Compound  Symmetry  Case  Method  Remark  Result  lab value
Ba1 F1 Na1 Se1  P4/nmm, tetragonal  -  PBEsol  -  enthalpy of formation -2.37 eV atom⁻¹  -
Ge1 Si1  Amm2, orthorhombic  cell parameters taken from SiSn  r2SCAN  without LO-TO splitting  ω$_{max}$(Γ) 354 cm^-1  Si0.5Ge0.5 (diamond-type random alloy, Fd-3m): highest zone-centre phonon = 490 cm⁻¹ (film, 300 K, Raman scattering)
CdSn2ZnTe4  C2/m  -  HSE06  -  density of electronic states g(E) within roughly 0.2 eV on either side of the Fermi level 0.155 states/eV per atom  -
HgTe  F-43m  -  PBEsol  doubtful: two programs disagree under PBEsol  average lattice thermal conductivity at 300 K 2.220 W/m·K; mean phonon thermal conductivity κ$_{ph}$ at 300 K, excluding phonon-isotope scattering 2.230 W/m·K  thermal conductivity = 2 W/(m K) (sphalerite, 300 K)
Co2 Si1  P$\bar{6}$2m, hexagonal  -  r2SCAN+rVV10  -  volume per atom 11.0 Å³/atom  Co2 Si1 (Pnma): volume = 10.89 Å³/atom (diffraction)
Al2 Ga1 P3  I$\bar{4}$m2, tetragonal  under an applied pressure of 2 GPa  PBE0  -  calculated lowest direct band-gap energy E$_{dir}$ 3.269 eV  -
KHBrI  Pm  -  PBEsol  -  transverse acoustic velocity v$_T$ in polycrystalline form 0.951 km/s; θ$_D$ from the mean sound velocity 95.12 K  -
Li2AlF6  P-3m1  -  SevenNet-l3i5 (machine-learned potential)  -  minimum optical phonon frequency ω$_{min}$ at the Γ point (imaginary modes negative) 62.79 cm^-1  -
Ge2 La1 Pt1 Sn1  I4mm, tetragonal  -  PBEsol  -  volume per atom 21.7 Å³/atom  -
Cd2 S1 Se1  P$\bar{4}$m2, tetragonal  -  r2SCAN  -  lattice parameter along the a axis 4.251 Å; c-axis length 11.98 Å; ρ$_{calc}$ 5.152 g/cm3; average nearest-neighbor distance ⟨d$_{NN}$⟩ 2.590 Å  -
Co3 Pt1 Si8  Pm$\bar{3}$m, cubic  -  PBEsol  -  enthalpy of formation -0.56 eV atom⁻¹  -
Mg1 O3 Si1  R3c, rhombohedral  -  PBEsol  -  directionally averaged hole effective mass (harmonic mean) 1.758 mₑ; Hill shear modulus 149.2 GPa; isotropic Young's modulus in the Voigt–Reuss–Hill (VRH) scheme 368.9 GPa; C$_{11}$ 474.8 GPa; C$_{12}$ 158.4 GPa  Mg1 O3 Si1 (Ca-poor pyroxene): shear modulus = 76 GPa; Mg1 O3 Si1 (phase not stated): Young's modulus = 90 GPa (ceramic)
BaCu2O2  I41/amd  -  r2SCAN+D3(BJ)  -  minimum optical phonon frequency ω$_{min}$ at the Γ point (imaginary modes negative) 48.55 cm^-1; relative permittivity ε$_r$ (electronic contribution, averaged over directions) 5.599; n$_∞$ (orientational average) 2.366  -
B1 Cu1 S1 Se1  Cc, monoclinic  -  PBEsol+U  -  conduction-band effective mass 0.41 mₑ  -
Cl2 I2 Rb1 S1 Ta1  C2, monoclinic  -  r2SCAN  doubtful  directionally averaged hole effective mass (harmonic mean) 2.097 mₑ  -
tetragonal Fe2B  I4/mcm  at 16 GPa  LDA  -  density of electronic states g(E) within roughly 0.2 eV on either side of the Fermi level 0.750 states/eV per atom; spin polarization near the Fermi level -19.79 %; max. atomic spin moment m$_s$ 1.879 μB  Fe2B (tetragonal CuAl2-type, I4/mcm) at ambient pressure: ordered moment = 1.9 μB (for Fe)